hybrid DFT (HSE06) predicts that tetragonal LiCd$_2$InS$_4$ (I-42m, no. 121) has a calculated least direct gap of 2.71 eV, a calculated band gap with spin-orbit coupling of 2.69 eV, a density of 4.08 g/cm³ and an energy above competing phases of 3 meV/atom. DFT (r2SCAN) predicts that a dilute Os solute in Ti4AlC3 (P63/mmc) has a heat of solution of Os of 0.33 eV, a heat of solution of Os at saturation of 1.68 eV and a change of volume by one atom of Os of -5.8 Å³. r2SCAN+rVV10 gives the (111) surface of Co4Be3Ge (P4/mmm) (no spin) a surface energy of 3.07 J/m2. DFT (r2SCAN) predicts that orthorhombic Nd$_3$Ru$_2$Ga$_3$ (Cmcm, no. 63) (remark: 4f levels left out) has a calculated band gap of 0.00 eV. DFT (r2SCAN) predicts that a neutral Ga monovacancy (V$_{Ga}$) in trigonal La$_2$Au$_{12}$Ga$_7$ (P-3, no. 147) (Ga-rich) has a defect formation energy of 0.82 eV. the study of adsorption in HSE06+D4 (starting from r2SCAN's structures) predicts that a (010) slab of monoclinic Cu$_4$GeS$_4$ (P2$_1$/c, no. 14) has an adsorption energy of H by HSE06+D4 of 0.75 eV. DFT (r2SCAN) gives trigonal Ni$_5$Al$_6$ (P-3m1, no. 164) a shear modulus of 80 GPa and a Young's modulus of 205 GPa. As measured, TiSnO3 (R-3) has a band gap of 1.82 eV (powder, diffuse reflectance). hybrid DFT (HSE06) gives rhombohedral TiSnO$_3$ (R-3, no. 148) a calculated least direct gap of 3.06 eV, a calculated band gap with spin-orbit coupling of 2.58 eV, a density of 4.11 g/cm³ and an energy above competing phases of 7 meV/atom. r2SCAN+rVV10 gives monoclinic Mg$_2$HgTe$_3$ (Cc, no. 9) a calculated band gap of 1.70 eV. hybrid DFT (HSE06) predicts that ZnIn2GeN4 (I-42m) has a calculated band gap of 1.54 eV. DFT (r2SCAN) gives LaTaON2 (P1) a net moment of 0.00 μB/atom. rev-vdW-DF2 gives (SF6)7(PF6) (Im-3m) an energy of formation of -1.83 eV/atom.